First-principles data

tetragonal YAlSi (#129) / r2SCAN / V/N: 19.5 A^3/atom; vs expt.: YAlSi (Cmcm): volume 19.57 Å³/atom (diffraction)
LiVPtZn (F-43m) / PBEsol / V/N: 13.1 A^3/atom
rhombohedral Cd$_{5}$STe$_{4}$ (#160), -1.6% uniaxial strain along [1-100] / CHGNet 0.3.0 (machine-learned potential) / V/N: 34.0 A^3/atom
rhombohedral Pb$_{2}$CdSnTe$_{4}$ (#160), +2% uniaxial strain along [0001] / HISS / V/N: 33.0 A^3/atom
tetragonal MgGa$_{2}$S$_{4}$ (#111) / PBEsol+D3(BJ)-ATM / V/N: 20.9 A^3/atom; vs expt.: MgGa2S4 (C2/c): volume 20.81 Å³/atom (diffraction)
tetragonal Ti$_{2}$ZnGa (#123) / r2SCAN+rVV10 / V/N: 15.2 A^3/atom
NaBeAs (P63/mmc) / PET-MAD-S 1.6 (machine-learned potential) / V/N: 18.7 A^3/atom; vs expt.: volume 18.85 Å³/atom (diffraction)
monoclinic CsLiSnBr$_{4}$Cl$_{2}$ (#5) / rev-vdW-DF2 / V/N: 35.8 A^3/atom
tetragonal CaScSb (#129) / optB88-vdW / V/N: 26.9 A^3/atom
orthorhombic MnNiIrSn (#47) / MS-B86bl / V/N: 14.6 A^3/atom
orthorhombic SnO$_{2}$ (#62) / r2SCAN+rVV10 / V/N: 11.5 A^3/atom; vs expt.: SnO2 (P42/mnm): volume 11.97 Å³/atom (diffraction)
monoclinic FrInS$_{2}$ (#15) / PBEsol / V/N: 34.8 A^3/atom
NiAuPb2 (P-3m1), -3.6% biaxial strain in the (10-10) plane / PBEsol / V/N: 20.8 A^3/atom
monoclinic Ge$_{5}$Si (#4) / PET-OMat-S (machine-learned potential) / V/N: 21.0 A^3/atom
trigonal Pd$_{2}$In$_{3}$ (#164), -1.2% uniaxial strain along [0001] / r2SCAN+SOC / V/N: 19.9 A^3/atom
A15 Nb$_{3}$Ge, +1.5% uniaxial strain along [001] / PET-OMat-S (machine-learned potential) / V/N: 17.4 A^3/atom; vs expt.: unstrained Nb3Ge (Pm-3n): volume 17.25 Å³/atom (diffraction)
TaPt2SSe5 (P3m1), -0.8% biaxial strain in the (0001) plane / HSE06+D3(BJ) / V/N: 19.6 A^3/atom
tetragonal Ag$_{2}$CdGeS$_{4}$ (#82) / r2SCAN / V/N: 23.1 A^3/atom
Hf2PdPt3Au2 (C222) / PET-OMAD-S (machine-learned potential) / V/N: 16.3 A^3/atom
Sc3GaN4 (Cmmm) / r2SCAN+rVV10 / V/N: 11.0 A^3/atom
hexagonal Ti$_{2}$Te (#194) / r2SCAN+rVV10 / V/N: 20.0 A^3/atom
monoclinic K$_{2}$AcLaTe$_{4}$ (#10) / PBEsol / V/N: 38.8 A^3/atom
trigonal SrCoO$_{6}$I (#149) / PET-OMat-S (machine-learned potential) / V/N: 13.6 A^3/atom
monoclinic Bi$_{2}$P$_{2}$Te$_{4}$IBr$_{3}$ (#8) / HSE06+D3(BJ) / V/N: 30.2 A^3/atom